Calculated properties

BiSbS₃ (#160) | PBE0@PBE | calculated minimum direct energy gap 1.315 eV
InGa₃N₄ (#115), biaxially strained by -1.2% in the (001) plane | HSE06@PBE | calculated minimum direct energy gap 2.045 eV; vs measured: InGa3N4 (alloy, P63mc): band gap = 2.55 eV (film, 105 nm, 295 K, optical transmission)
BaAl₂ZrO₆ (#44) | HSE06@PBE | calculated minimum direct energy gap 5.251 eV
Zn₂GeSiN₄ (#7), -1.5% uniaxial deformation along [001] | HSE06@PBE | calculated minimum direct energy gap 4.048 eV
RbNaH4N2 (Pm), at 3 GPa | PW91 | calculated minimum direct energy gap 1.993 eV
TaSbO₅ (#6), at a pressure of 12 GPa | HSE06@PBE | calculated minimum direct energy gap 5.305 eV
W₃MoS₈ (#25) | HSE06@PBE | calculated minimum direct energy gap 1.965 eV; vs measured: Mo0.25W0.75S2 (alloy, P63/mmc): band gap = 2.27 eV (1 layer, 300 K, scanning tunnelling spectroscopy)
cubic cesium tin bromide | hybrid DFT (HSE06) | calculated minimum direct energy gap 0.928 eV